Calculated properties

Crystal, Space group, Case, Functional, Remark, Result, observed
(110)-oriented Ag surface, No. 225, 11.7 Å film, SCC-DFTB (tight binding), -, "near-Fermi-level density of states (DOS, window half-width ≈ 0.2 eV) 0.379 states/eV per atom", -
α-Zr, P63/mmc, -, PBEsol, -, unit-cell parameter a 3.183 angstrom; c lattice constant 5.117 angstrom, "a = 3.231, c = 5.148 Å"
HfZrSe2Te2, C2/m, "sheet, 2 layers", PBE+D3(BJ), -, work function φ 4.93 eV, -
YScN2, P4/mmm, "(110) surface, 4.7 Å film", PBEsol, -, theoretical direct band gap 0.337 eV, -
Al1 Ga3 N4, No. 6, -, LDA, doubtful: it includes the strain energy of another functional's geometry, formation enthalpy -1.19 eV/atom, -
3R-MoSe2, R3m, "sheet, 2 layers", optB88-vdW, -, electron effective mass 0.56 m₀, -
AlB2, -, "(11-20) film, about 8 Å thick, with Mg for the outermost Al", PBEsol, -, "near-Fermi-level density of states (DOS, window half-width ≈ 0.2 eV) 0.206 states/eV per atom", -
HfZr3Se8, P-3m1, "sheet, 1 layer", PBE+D3(BJ), -, electron effective mass 0.32 m₀, -
S7 Se1 Sn2 Ti2, No. 156, "neutral antisite tin on the titanium sublattice (next to 6 S), 36-atom cell", LDA, -, theoretical E_LUMO − E_HOMO 0.000 eV, -
tsumgallite (HGaO2), -, "(010) face, 7.4 Å film", HSE06@PBE, -, theoretical direct band gap 4.300 eV, "HGaO2 (α, Pnma): optical gap = 5.27 eV (direct allowed transition, sol-gel dip-coated film on quartz, UV-VIS absorption)"
Al2 La1 O6 Y1, No. 155, -, revPBE, -, electron effective mass 1.35 m₀, -
BiSbSeTe2, C2/m, "sheet, 1 layer", PBE+D3(BJ), -, valence band maximum below the vacuum level 5.09 eV, -
Mo2 Nb2 S1 Se7, No. 156, -, PBE+D3(BJ), -, unit-cell parameter a 3.335 angstrom; c lattice constant 25.05 angstrom, -
(10-10)-oriented wurtzite LiCl surface, -, 13.6 Å film, LDA, -, EA 2.22 eV, -
(11-20)-oriented Hg2 Mg1 S1 Te2 surface, No. 156, 4.5 Å film, PBEsol, -, theoretical direct band gap 1.700 eV, -
(110)-oriented zinc-blende AlN surface, -, 9.3 Å film, r2SCAN, -, EA 2.72 eV, AlN (P63mc): electron affinity = 1.9 eV
alpha-Si3N4, -, "nitrogen-site carbon (site 4 of 4), 1 in 16", r2SCAN, -, unit-cell parameter a 7.788 angstrom; c lattice constant 5.623 angstrom; ⟨d⟩ from the doped site to its 3 NNs 1.813 angstrom; change in average atomic volume 1.059 %, -
Au2In3Sn, R-3m, "(10-11) surface, 4.0 Å film", vdW-DF-C09, -, work function φ 4.07 eV, -
Al1 In1 Sb2, No. 115, -, PBEsol, -, compression modulus 48 GPa, -
Al2 As1 Sb1, No. 115, "neutral vacant aluminum site (next to 2 As and 2 Sb), 32-atom cell, from the pure elements", PBE, -, E_f 2.88 eV, -
vacancy-ordered double perovskite Rb2TeBr6, -, "rubidium-site potassium, 1 in 8", r2SCAN, -, unit-cell parameter a 10.85 angstrom; ⟨d⟩ from the doped site to its 12 NNs 3.817 angstrom; change in average atomic volume -0.361 %, -
Hf3 S4 Se2, No. 12, "isolated sheet, 2 layers", HSE06@PBE, -, valence band maximum below the vacuum level 6.30 eV, -
Cu4 O1 S1, No. 215, -, PBE+U, -, electron effective mass 0.48 m₀, -
(111)-oriented Ru surface, No. 225, 19.6 Å film, PBEsol, -, mean nearest-neighbour distance 2.628 angstrom; extent of the slab's atomic coordinates along the surface normal 17.26 angstrom; shortest nearest-neighbor distance 2.585 angstrom, -
Bi1 S1 Sb1 Te2, No. 160, "isolated sheet, 3 layers", r²SCAN+D3(BJ), doubtful, EA 4.30 eV, -
Ag1 Al6 Nb4 Si3 Zn2, No. 25, -, PBEsol, -, mean atomic volume 15.3 Å³/atom, -
GeCSi6, Cm, -, PBEsol, -, mean atomic volume 17.9 Å³/atom, -
brucite (H2MgO2), -, "isolated sheet, 4 layers", r²SCAN+rVV10, -, cleavage energy 0.59 J/m², -
(11-20)-oriented Cd1 Hg2 Ni1 Pb2 surface, No. 166, 4.6 Å film, PBE, doubtful: it includes the strain energy of another functional's geometry, surface formation energy 0.65 J/m², -
Tl3 Zn1, No. 44, -, PBEsol, -, formation enthalpy 0.12 eV/atom, -
Al1 Ga3 O6, No. 8, "neutral vacant oxygen site (site 6 of 6), 30-atom cell", PBE, -, theoretical maximum bandgap in the neighbourhood of the Fermi energy 2.209 eV; theoretical E_LUMO − E_HOMO 2.209 eV, "Al0.5Ga1.5O3 (alloy, monoclinic beta, C2/m): band gap = 5.15 eV (film, XPS energy loss onset)"
(110)-oriented α-CuInSe2 surface, -, 6.2 Å film, PBEsol, -, EA 4.45 eV, CuInSe2 (I-42d): electron affinity = 4.58 eV